According to HSE06@PBE, K2ClI (P4/mmm) (at 1 GPa) has a calculated lowest direct band-gap energy E_dir of 4.657 eV. According to GW (G₀W₀@PBE), GeSiO4 (Cmmm) has a calculated lowest direct band-gap energy E_dir of 5.171 eV. According to DFT (PBEsol), ordered Mg0.25Cd0.5Zn0.25S (Pm, No. 6) (+2.4% biaxial strain in the (001) plane) has a calculated lowest direct band-gap energy E_dir of 1.440 eV. According to DFT-LDA, half-Heusler BiNiLu (remark: doubtful: the gap is so narrow that the bands may be crossed or inverted) has a calculated lowest direct band-gap energy E_dir of 0.227 eV. According to DFT (PBE), Al3AsSb2 (Imm2, No. 44) (-3% biaxial strain in the (001) plane, other dimensions held) has a calculated lowest direct band-gap energy E_dir of 1.064 eV. At the HSE06@PBE level, ordered W0.5Mo0.5O3 (Pmm2, No. 25) (+2.25% shear strain between [010] and [100]) shows a calculated lowest direct band-gap energy E_dir of 2.216 eV. At the rVV10 level, h-boron nitride shows a calculated lowest direct band-gap energy E_dir of 3.608 eV. When BN (hexagonal (layered), P63/mmc) is measured, the smallest direct gap is 6.42 eV (film, 300 K, photocurrent excitation spectroscopy). According to PBEsol+D3, ordered Ga0.2Al0.8As (Imm2, No. 44) has a calculated lowest direct band-gap energy E_dir of 1.351 eV.